Simulation summary

When Ti2CTe [R3m] is calculated with r2SCAN, the unscreened Drude plasma energy is 2.89 eV, the minimum Drude plasma frequency over polarization directions is 2.57 eV, the lowest-energy plasmon is 20.31 eV, the percentage of solar radiation absorbed by an opaque slab is 49 %, the daylight transmission at 10 nm thickness is 29 % and the hyperbolic bandwidth is 0.00 eV.

We ran r2SCAN on Cu5Sn [C2] and found that its unscreened Drude plasma energy is 6.83 eV, its minimum Drude plasma frequency over polarization directions is 6.66 eV, its lowest-energy plasmon is 13.25 eV, its −Re(ε)/Im(ε) at a wavelength of 633 nm is 1.5, its percentage of solar radiation absorbed by an opaque slab is 25 % and its daylight transmission at 10 nm thickness is 39 %.

We ran r2SCAN on La6Mg5In [Cmmm] and found that its unscreened Drude plasma energy is 2.56 eV, its minimum Drude plasma frequency over polarization directions is 2.26 eV, its lowest-energy plasmon is 10.47 eV, its −Re(ε)/Im(ε) at a wavelength of 633 nm is 0.35, its percentage of solar radiation absorbed by an opaque slab is 40 % and its daylight transmission at 10 nm thickness is 26 %.

We ran r²SCAN+rVV10 on InBi [P4/nmm] and found that its unscreened Drude plasma energy is 3.61 eV, its minimum Drude plasma frequency over polarization directions is 2.92 eV, its lowest-energy plasmon is 11.62 eV, its −Re(ε)/Im(ε) at a wavelength of 633 nm is 0.50, its percentage of solar radiation absorbed by an opaque slab is 34 % and its daylight transmission at 10 nm thickness is 14 %.

We ran r2SCAN on Zr3Ir2AuZn3 [P-62m] and found that its unscreened Drude plasma energy is 3.20 eV, its minimum Drude plasma frequency over polarization directions is 2.79 eV, its lowest-energy plasmon is 13.53 eV, its percentage of solar radiation absorbed by an opaque slab is 42 %, its daylight transmission at 10 nm thickness is 18 % and its hyperbolic bandwidth is 0.00 eV.

We ran r2SCAN on Zr2NiGeSi [C2/m] and found that its unscreened Drude plasma energy is 2.88 eV, its minimum Drude plasma frequency over polarization directions is 2.63 eV, its lowest-energy plasmon is 18.04 eV, its percentage of solar radiation absorbed by an opaque slab is 49 %, its daylight transmission at 10 nm thickness is 25 % and its hyperbolic bandwidth is 0.00 eV.

When Ag7Au5 [C2/m] is calculated with r2SCAN, the unscreened Drude plasma energy is 7.65 eV, the minimum Drude plasma frequency over polarization directions is 7.42 eV, the −Re(ε)/Im(ε) at a wavelength of 633 nm is 6.3, the percentage of solar radiation absorbed by an opaque slab is 15 %, the daylight transmission at 10 nm thickness is 59 % and the hyperbolic bandwidth is 0.00 eV.

We ran r2SCAN on SrRh6SiP3 [P-6m2] and found that its unscreened Drude plasma energy is 3.25 eV, its minimum Drude plasma frequency over polarization directions is 3.16 eV, its lowest-energy plasmon is 18.58 eV, its percentage of solar radiation absorbed by an opaque slab is 47 %, its daylight transmission at 10 nm thickness is 22 % and its hyperbolic bandwidth is 0.00 eV.

When LaZn9Al2 [I41/amd] is calculated with r2SCAN, the unscreened Drude plasma energy is 3.75 eV, the minimum Drude plasma frequency over polarization directions is 3.39 eV, the lowest-energy plasmon is 12.99 eV, the −Re(ε)/Im(ε) at a wavelength of 633 nm is 0.42, the percentage of solar radiation absorbed by an opaque slab is 28 % and the daylight transmission at 10 nm thickness is 11 %.

We ran r2SCAN on Ti2Ta2C3 [C2/m] and found that its unscreened Drude plasma energy is 2.98 eV, its minimum Drude plasma frequency over polarization directions is 2.81 eV, its lowest-energy plasmon is 22.61 eV, its percentage of solar radiation absorbed by an opaque slab is 46 %, its daylight transmission at 10 nm thickness is 25 % and its hyperbolic bandwidth is 0.00 eV.

We ran r2SCAN on AgAu [I41/amd] and found that its unscreened Drude plasma energy is 8.26 eV, its minimum Drude plasma frequency over polarization directions is 7.94 eV, its −Re(ε)/Im(ε) at a wavelength of 633 nm is 5.9, its percentage of solar radiation absorbed by an opaque slab is 16 %, its daylight transmission at 10 nm thickness is 62 % and its hyperbolic bandwidth is 0.00 eV. Experimentally, Au0.5Ag0.5 (alloy, Fm-3m) has a plasma energy of 9.02 eV (film, Drude term of a Drude plus two-critical-point model).

When CsHg3F9 [P6/mmm] is calculated with r2SCAN, the unscreened Drude plasma energy is 2.82 eV, the minimum Drude plasma frequency over polarization directions is 2.40 eV, the lowest-energy plasmon is 2.37 eV, the transparency bandwidth above the plasmon resonance is 2.38 eV, the percentage of solar radiation absorbed by an opaque slab is 52 % and the daylight transmission at 10 nm thickness is 96 %.

We ran r2SCAN on TiVMoRh [P4mm] and found that its unscreened Drude plasma energy is 2.90 eV, its minimum Drude plasma frequency over polarization directions is 2.54 eV, its lowest-energy plasmon is 11.12 eV, its −Re(ε)/Im(ε) at a wavelength of 633 nm is 0.30, its percentage of solar radiation absorbed by an opaque slab is 34 % and its daylight transmission at 10 nm thickness is 14 %.

When Sc6GeAs3P2 [C2/m] is calculated with r2SCAN, the unscreened Drude plasma energy is 2.87 eV, the minimum Drude plasma frequency over polarization directions is 2.54 eV, the lowest-energy plasmon is 17.24 eV, the percentage of solar radiation absorbed by an opaque slab is 56 %, the daylight transmission at 10 nm thickness is 35 % and the hyperbolic bandwidth is 0.00 eV.

We ran r2SCAN on Rh5Zn4In [P4/mmm] and found that its unscreened Drude plasma energy is 6.16 eV, its minimum Drude plasma frequency over polarization directions is 5.39 eV, its lowest-energy plasmon is 18.60 eV, its −Re(ε)/Im(ε) at a wavelength of 633 nm is 0.04, its percentage of solar radiation absorbed by an opaque slab is 38 % and its daylight transmission at 10 nm thickness is 27 %.

We ran r2SCAN on CaLaNi6Pt2B2 [P6/mmm] and found that its unscreened Drude plasma energy is 3.66 eV, its minimum Drude plasma frequency over polarization directions is 3.12 eV, its lowest-energy plasmon is 19.98 eV, its percentage of solar radiation absorbed by an opaque slab is 43 %, its daylight transmission at 10 nm thickness is 24 % and its hyperbolic bandwidth is 0.00 eV.

We ran r2SCAN on Ba2Pd3In4Sn [P-4m2] and found that its unscreened Drude plasma energy is 3.68 eV, its minimum Drude plasma frequency over polarization directions is 1.92 eV, its lowest-energy plasmon is 10.80 eV, its −Re(ε)/Im(ε) at a wavelength of 633 nm is 0.79, its percentage of solar radiation absorbed by an opaque slab is 37 % and its daylight transmission at 10 nm thickness is 36 %.

We ran r2SCAN on PdPtIn [C2/m] and found that its unscreened Drude plasma energy is 5.48 eV, its minimum Drude plasma frequency over polarization directions is 3.97 eV, its −Re(ε)/Im(ε) at a wavelength of 633 nm is 0.20, its percentage of solar radiation absorbed by an opaque slab is 39 %, its daylight transmission at 10 nm thickness is 24 % and its hyperbolic bandwidth is 0.00 eV.

When Mg2ZnBi2 [Ibam] is calculated with r²SCAN+rVV10, the unscreened Drude plasma energy is 2.28 eV, the minimum Drude plasma frequency over polarization directions is 1.97 eV, the lowest-energy plasmon is 12.74 eV, the percentage of solar radiation absorbed by an opaque slab is 49 %, the daylight transmission at 10 nm thickness is 14 % and the hyperbolic bandwidth is 0.00 eV.

When YV6Ge6 [P6/mmm] is calculated with r2SCAN, the unscreened Drude plasma energy is 2.33 eV, the minimum Drude plasma frequency over polarization directions is 1.33 eV, the lowest-energy plasmon is 18.91 eV, the percentage of solar radiation absorbed by an opaque slab is 46 %, the daylight transmission at 10 nm thickness is 27 % and the hyperbolic bandwidth is 0.00 eV.

When ScVFe4 [F-43m] is calculated with r2SCAN, the unscreened Drude plasma energy is 3.84 eV, the lowest-energy plasmon is 9.28 eV, the −Re(ε)/Im(ε) at a wavelength of 633 nm is 0.40, the percentage of solar radiation absorbed by an opaque slab is 38 %, the daylight transmission at 10 nm thickness is 20 % and the mean imaginary part of the interband dielectric function from 800 to 2500 nm is 42.

We ran r2SCAN on La4PdAu3 [Pmm2] and found that its unscreened Drude plasma energy is 3.88 eV, its minimum Drude plasma frequency over polarization directions is 3.48 eV, its lowest-energy plasmon is 11.74 eV, its −Re(ε)/Im(ε) at a wavelength of 633 nm is 0.55, its percentage of solar radiation absorbed by an opaque slab is 40 % and its daylight transmission at 10 nm thickness is 40 %.

We ran r2SCAN on HfTi3C2S2 [P3m1] and found that its unscreened Drude plasma energy is 2.67 eV, its minimum Drude plasma frequency over polarization directions is 2.18 eV, its lowest-energy plasmon is 9.29 eV, its percentage of solar radiation absorbed by an opaque slab is 48 %, its daylight transmission at 10 nm thickness is 38 % and its hyperbolic bandwidth is 0.00 eV.

We ran r2SCAN on MnIrCuGa [F-43m] and found that its unscreened Drude plasma energy is 4.45 eV, its lowest-energy plasmon is 16.00 eV, its percentage of solar radiation absorbed by an opaque slab is 40 %, its daylight transmission at 10 nm thickness is 16 % and its mean imaginary part of the interband dielectric function from 800 to 2500 nm is 33.